| compound | symmetry | case | functional | computed band gap [eV] | measured |
|---|---|---|---|---|---|
| Y2Mo4O15 | P21/c | on the r2SCAN structure | G0W0@HSE06 | 6.13 | optical gap 3.5 eV (roughly, from a Tauc plot for an indirect gap, at an unstated temperature, by diffuse reflectance, on a powder) |